Computed values

1. Ta3MoCo2 (space group Fmm2): DFT (PBE) mean atomic volume 15.2 Å^3/atom
2. W2CrMoO12 (space group Amm2): LDA+U mean atomic volume 13.1 Å^3/atom
3. Hg2ZnTe3 (space group Cc): PET-MAD-S 1.6 (machine-learned potential) mean atomic volume 32.9 Å^3/atom
4. MgCdZn2S4 (space group Cm): PET-OMat-S (machine-learned potential) mean atomic volume 22.4 Å^3/atom
5. Sb4Se3Te3 (space group Pm): PET-OMat-S+D3(BJ) (machine-learned potential) mean atomic volume 29.3 Å^3/atom
6. VW3Ge2Si6 (space group C2/m): PET-OMAD-S (machine-learned potential) mean atomic volume 13.6 Å^3/atom
7. Sr2H3NO6 (space group P-62m): PBE+D3(BJ) mean atomic volume 11.3 Å^3/atom; vs measured: volume = 11.20 Å³/atom (293 K, diffraction)
8. yttrium scandate (space group R3): DFT (PBEsol) mean atomic volume 13.4 Å^3/atom
9. K4AgAuAs2 (space group C2/m): DFT (PBEsol) mean atomic volume 28.8 Å^3/atom
10. InAlO3 (space group R32): DFT (PBE) mean atomic volume 10.9 Å^3/atom
11. diamond-cubic germanium (space group Fd-3m): DFT (PBEsol) mean atomic volume 22.8 Å^3/atom; vs measured: volume = 22.64 Å³/atom (298 K, diffraction)
12. AuCuSn8 (space group C222): MACE-MPA-0 (machine-learned potential) mean atomic volume 25.4 Å^3/atom
13. L12 TiZn3: DFT (PBE) mean atomic volume 14.7 Å^3/atom; vs measured: volume = 15.20 Å³/atom (diffraction)
14. BaCaTi2O6 (space group P4/mmm): rigid-ion Morse (force field) mean atomic volume 12.1 Å^3/atom
15. Cu3VSe4 (space group P-43m): DFT (PBE) mean atomic volume 22.5 Å^3/atom
16. Cs2PbGeI6 (space group P4/m): DFT (PBE) mean atomic volume 47.1 Å^3/atom
17. TiMoN (space group I41md): r²SCAN+D3(BJ) mean atomic volume 11.8 Å^3/atom
18. HfSnO4 (space group P-421m): SevenNet-l3i5 (machine-learned potential) mean atomic volume 12.7 Å^3/atom
19. chalcopyrite-type zinc germanium phosphide: BLYP mean atomic volume 22.2 Å^3/atom; vs measured: volume = 20.05 Å³/atom (diffraction)
20. Ga2TeSe (space group P3m1): PBE+D3(BJ) mean atomic volume 27.1 Å^3/atom
21. CuPt-ordered In2PAs: DFT (PBEsol) mean atomic volume 26.8 Å^3/atom
22. Pb4C3Sn (space group P-43m): DFT (PBE) mean atomic volume 24.1 Å^3/atom
23. L10 PdAu (space group P4/mmm): DFT (PBE) mean atomic volume 16.7 Å^3/atom
24. HfSiO4 (space group Cmmm): MACE-MPA-0+D3(BJ) (machine-learned potential) mean atomic volume 10.0 Å^3/atom; vs measured: HfSiO4 (I41/amd): volume = 10.73 Å³/atom (diffraction)